Calculated properties

compound	space group	case	functional	remark	result	measured
Mn-Zn-Al compound Mn2ZnAl	P4/mmm	(110)-oriented surface, film thickness 5.8 Å	GGA-PBE	-	vacuum work function 4.30 eV	-
GeSb2S2Te2	R3m	ultrathin sheet, 1 layer thick	HSEsol	doubtful: the step to a band edge, which was taken from another method's bands, may not hold here	VBM depth below vacuum 4.56 eV	-
CrSi	P63/mmc	(11-20) surface, 8.3 Å film	LDA	-	vacuum work function 5.02 eV	CrSi (P213): work function 3.47 eV (298 K)
Li2Mg3As2S	P4/mmm	I(S) center, site fraction 1/4	GGA-PBE	-	a-axis lattice constant 3.932 Å; c lattice constant 9.681 Å; average distance from the impurity site to the 6 nearest atoms 2.912 Å; per-atom volume change ΔV/V0 3.183 %	-
KAlF4 (potassium aluminum fluoride)	I-4m2	(100)-oriented surface, film thickness 18.3 Å	r2SCAN+rVV10	-	VBM depth below vacuum 9.36 eV	-
PtNiGe2 (platinum nickel germanide)	P21/m	(010)-oriented surface, film thickness 3.6 Å	PBE+rVV10L	-	DOS within ~0.2 eV of EF 0.499 states/eV per atom	-
Ti8C5 (titanium carbide)	R-3m	-	GGA-PBE	-	a-axis lattice constant 6.134 Å; c lattice constant 14.87 Å	a = 6.115, c = 14.9 Å (trigonal ordered)
Mn-Co-Ni compound Mn2Co3Ni3	P-4m2	-	vdW-DF-cx	-	DOS within ~0.4 eV of EF 1.421 states/eV per atom; spin polarisation near the Fermi level 34.67 %; largest on-site spin moment 2.534 μB	-
Sr2Ni2SiGe	Pmm2	neutral V(Si) center, 24-atom simulation cell	r²SCAN	-	DOS within ~0.4 eV of EF 0.716 states/eV per atom	-
half-Heusler MgCuSn	-	Li(Mg) center, site fraction 1/8	LAK	-	DOS within ~0.4 eV of EF 0.333 states/eV per atom	-
MoSeTe	P63mc	neutral Mo(i) center, 24-atom simulation cell, with respect to the elemental phases	LDA	doubtful: it includes the strain energy of another functional's geometry	E_f 2.66 eV	-
Ta-Nb-Ru compound TaNb2Ru9	P-3m1	(0001)-oriented surface, film thickness 20.0 Å	SevenNet-0 (machine-learned potential)	-	surface energy 2.08 J/m2	-
Lu4IrCuZn2	R-3m	(10-10) surface, 6.9 Å film	vdW-DF2	-	DOS within ~0.2 eV of EF 0.633 states/eV per atom	-
YTaO4	I-4m2	-	r²SCAN	-	a-axis lattice constant 3.994 Å; c lattice constant 11.10 Å	-
LiAuAsCl	Pmmn	neutral V(As) center, 32-atom simulation cell	GGA-PBEsol	-	DOS within ~0.4 eV of EF 0.220 states/eV per atom	-
CsCl-type PdMn	-	-	GGA-PBEsol	-	V/N 14.5 A^3/atom	volume 15.63 Å³/atom (diffraction)
Ni-Cu-Zn compound NiCuZn2	Pmmm	Co(Cu) center, biaxial ε∥ = -2.4% on (010) ≡ {001}_tet, 25% Co	GGA-PBEsol	doubtful: the average over energy may be far from the value at the Fermi level itself, and can even change the other way	DOS within ~0.4 eV of EF 0.426 states/eV per atom	-
KSbO2(001)	C2/c	film thickness 11.5 Å	HSE	-	calculated bandgap 2.86 eV	-
Li4Zn3CdAs4 (lithium zinc cadmium arsenide)	P-43m	-	GGA-PBE	-	calculated bandgap 0.34 eV	-
HfZrSi2O8	I-4	-	GGA-PBEsol	-	calculated widest gap in the density of states around EF 4.249 eV; calculated energy gap between occupied and unoccupied states 4.249 eV	-
BaNbSbO6	P312	-	r²SCAN	-	CBM effective mass 0.72 m₀	-
TaWN2	Imm2	-	GGA-PBE	-	DOS within ~0.2 eV of EF 0.366 states/eV per atom	-
WMo	Cmmm	(100) surface, 9.4 Å film	GGA-PBE	doubtful: it includes the strain energy of another functional's geometry	surface energy 3.61 J/m2	-
Mg5ZnO6 (magnesium zinc oxide)	Cmmm	(010)-oriented surface, film thickness 19.0 Å	PBEsol+D3(BJ)	-	calculated bandgap 2.43 eV	-
Sr3CrN3 (strontium chromium nitride)	P63/m	(0001)-oriented surface, film thickness 13.1 Å	SevenNet-0 (machine-learned potential)	-	surface energy 0.33 J/m2	-
C15 TaV2	Fd-3m	neutral v(V) center, vanadium-rich, 24 atoms/cell	MACE-MPA-0 (machine-learned potential)	-	E_f 2.84 eV	-
ordered Sn0.5Ge0.5Se	P21/m	ultrathin sheet, 1 layer thick	LDA	-	directional harmonic mean hole mass ⟨1/mh*⟩⁻¹ 0.195 m₀	-
SrPbTi2O6 (strontium lead titanium oxide)	Pmm2	neutral O(i) center, 40-atom simulation cell	r2SCAN+rVV10	-	calculated widest gap in the density of states around EF 2.244 eV; calculated energy gap between occupied and unoccupied states 2.244 eV	Pb0.5Sr0.5TiO3 (alloy): optical gap 3.55 eV (film)
body-centered tetragonal In(110)	-	film thickness 14.6 Å	LDA	-	vacuum work function 3.99 eV	In (tetragonal, I4/mmm): work function 4.12 eV
MgHfTa2O8 (magnesium hafnium tantalum oxide)	C2	neutral Mg(Ta) center (site 1 of 2), 24-atom simulation cell	GGA-PBE	-	total spin magnetic moment of the cell 3 μB	-
hexagonal RbMgF3	-	neutral V(Rb) center (site 1 of 2), 30-atom simulation cell	GGA-PBEsol	-	total spin magnetic moment of the cell 1 μB; largest on-site spin moment 0.190 μB	-
AgCdIn	Fmmm	-	LDA	-	V/N 20.3 A^3/atom	-